Calculated properties

Within SevenNet-0 (machine-learned potential), Pb3GeTe4 in P4/mmm, no. 123 is found to have an average volume per atom of 33.5 Å3/atom.
CdSnSb2 in R3m, no. 160 (uniaxial strain ∥ [1-100]: -0.75%) was studied in DFT (LDA), where its average volume per atom equals 33.3 Å3/atom.
Li6AsO5Cl in F-43m (+1.5% biaxial strain in the (001) plane) was studied in SevenNet-l3i5 (machine-learned potential), where its average volume per atom equals 12.1 Å3/atom.
Ga2YBN4 in Pm, no. 6 was studied in DFT-PBEsol, where its average volume per atom equals 11.4 Å3/atom.
Within PET-OMat-S (machine-learned potential), Ti2SnO6 in C2 (+2% biaxial strain in the (001) plane) is found to have an average volume per atom of 20.8 Å3/atom.
Within PBEsol+U, Cu2GaAlO4 in C2/m, no. 12 is found to have an average volume per atom of 10.4 Å3/atom.
Within DFT-PBE, cubic barium stannate in Pm-3m, no. 221 is found to have an average volume per atom of 14.6 Å3/atom. When BaSnO3 (Pm-3m) is measured, the volume is 13.87 Å³/atom (diffraction).
LaYAl2O6 in I-42m, no. 121 (uniaxial strain ∥ [100]: -2.4%) was studied in PET-MAD-S 1.6 (machine-learned potential), where its average volume per atom equals 10.3 Å3/atom.